First-principles data

| Crystal | Space group | Case | Method | Remark | Result | expt. |
|---|---|---|---|---|---|---|
| IrLaBa2O6 | C2/m, no. 12 | - | CHGNet 0.3.0 (machine-learned potential) | - | volume 16.2 A^3/atom | - |
| Al4CdSb4Se | R3m, no. 160 | ε_[11-20] = +1.2%, uniaxial | DFT-HSE06 | - | theoretical energy band gap 1.50 eV | - |
| MgZnHg4Se6 | Cm | - | DFT-r2SCAN | - | volume 27.8 A^3/atom | - |
| SnCd6SSe6 | R3m, no. 160 | - | DFT-PBEsol | - | density ρ 6.881 g cm⁻³; mean NN distance 2.792 angstrom; cell parameter a 3.986 angstrom; lattice parameter c 68.34 angstrom; mean bond length between the Cd site and its 6 nearest neighbours 2.804 angstrom | - |
| In2Ni2LaMg | P-3m1, no. 164 | - | MACE-MPA-0 (machine-learned potential) | - | Voigt–Reuss–Hill shear modulus 27.33 GPa; E_VRH 71.83 GPa; elastic stiffness c11 117.7 GPa; elastic stiffness c12 70.45 GPa; elastic stiffness c13 34.90 GPa; elastic stiffness c33 85.21 GPa | - |
| Ca2PI | P3m1, no. 156 | - | AM05 | - | volume 32.2 A^3/atom | Ca2PI (R-3m): volume = 29.75 Å³/atom (diffraction) |
| PbSi5 | Fmm2, no. 42 | - | DFT-r2SCAN | - | volume 24.1 A^3/atom | - |
| ZnPbMgSe3 | P3m1, no. 156 | - | TM | doubtful: the cell isn't fully relaxed | direction-averaged hole mass mh (harmonic mean) 0.291 m₀ | - |
| Pb3Ge2Sn | I-4m2, no. 119 | - | TM | - | electronic DOS in a window of about ±0.2 eV centered on the Fermi energy 0.251 states/eV per atom | - |
| PdFeBaP2 | F222, no. 22 | - | DFT-PBEsol | - | longitudinal sound velocity vl (polycrystalline) 4.566 km s⁻¹; speed of sound (shear waves, polycrystal) 2.545 km s⁻¹; θD from elastic constants 316.0 K | - |
| RhAuMnHf | F-43m, no. 216 | - | DFT (LDA) | - | magnetic moment per atom 1.07 μB per atom | - |
| D022 vanadium trialuminide | - | - | TPSS | - | volume 14.5 A^3/atom | - |
| LiLuO2 | I41/amd | +1.5% biaxial strain in the (110) plane | TASK | - | conduction-band effective mass 0.48 m₀ | - |
| Cu6Ni6Ag2Co | Fmm2, no. 42 | at 6 GPa | DFT-PBEsol | - | maximum first-shell Ag–neighbour separation r_max 2.671 angstrom; relative volume change -3.049 % | - |
| TlKI2 | R-3m, no. 166 | at 8 GPa | GLLB-SC | - | direction-averaged hole mass mh (harmonic mean) 0.591 m₀ | - |
| NaZnAsO4 (sodium zinc arsenate) | I-4, no. 82 | - | SevenNet-0 (machine-learned potential) | - | Voigt–Reuss–Hill shear modulus 17.41 GPa; E_VRH 45.11 GPa; elastic stiffness c11 68.26 GPa; elastic stiffness c12 29.33 GPa; elastic stiffness c13 30.51 GPa; elastic stiffness c33 35.37 GPa | - |
| C18H14O2Se2 | P-1, no. 2 | (010) biaxial strain, ε∥ = +1.5%, ε⊥ = 0 | GW (G₀W₀@HSE06) | - | theoretical direct band gap 2.653 eV | - |
| Ge3S2Te4 | P3m1, no. 156 | -1% equibiaxial strain in (0001) | r2SCAN+rVV10 | - | electronic DOS in a window of about ±0.2 eV centered on the Fermi energy 0.639 states/eV per atom; E_strain 1.842 meV atom⁻¹; ⟨σ∥⟩ (tension positive) -1.112 GPa | - |
| Ni3Sb | P63/mmc, no. 194 | at 15 GPa | LAK | - | electronic DOS in a window of about ±0.2 eV centered on the Fermi energy 0.666 states/eV per atom | - |
| CuSrO2 | Cmcm, no. 63 | ε_[010] = +1%, uniaxial | DFT-r2SCAN | - | volume 13.5 A^3/atom | - |
| PbTiBa2O6 | P4/mmm, no. 123 | - | DFT-HSE06 | - | theoretical energy band gap 1.12 eV | - |
| Al3Sc9O2 | P-3m1, no. 164 | - | DFT-HSE06 | - | theoretical energy band gap 0.00 eV | - |
| NiRbO6I | P312, no. 149 | at 3 GPa | DFT (LDA) | - | theoretical energy band gap 1.21 eV | - |
| Rb2AsGeH | P21/m, no. 11 | - | DFT-r2SCAN | - | speed of sound (shear waves, polycrystal) 1.572 km s⁻¹; θD from elastic constants 171.4 K | - |
| NiCoGe2Si2 | R3m, no. 160 | (0001) biaxial strain, ε∥ = +3%, ε⊥ = 0 | DFT-r2SCAN | doubtful | E_strain 25.04 meV atom⁻¹ | - |
| VWS4 | R3m, no. 160 | - | rev-vdW-DF2 | - | magnetic moment per atom 0.12 μB per atom | - |
| RuFeK2O6 | R3m, no. 160 | ε_[0001] = -0.5%, uniaxial | DFT-r2SCAN | - | volume 13.5 A^3/atom | - |
| BSc3Al3Sb7 | R3m, no. 160 | - | SevenNet-l3i5 (machine-learned potential) | without LO-TO splitting | highest phonon wavenumber at q = 0 (without LO–TO splitting) 443 cm^-1 | - |
| C6H7FO3 | P1, no. 1 | at 1 GPa | rVV10 | - | theoretical energy band gap 4.73 eV | - |
| Pd3Au2AgIn2 | R3m | - | DFT-PBEsol | - | electronic DOS in a window of about ±0.2 eV centered on the Fermi energy 0.351 states/eV per atom | - |
| In2SbAs | P-6m2 | - | DFT-r2SCAN | - | volume 25.9 A^3/atom | - |
| Al2Mo | P6422, no. 181 | - | DFT-PBEsol | - | volume 15.1 A^3/atom | - |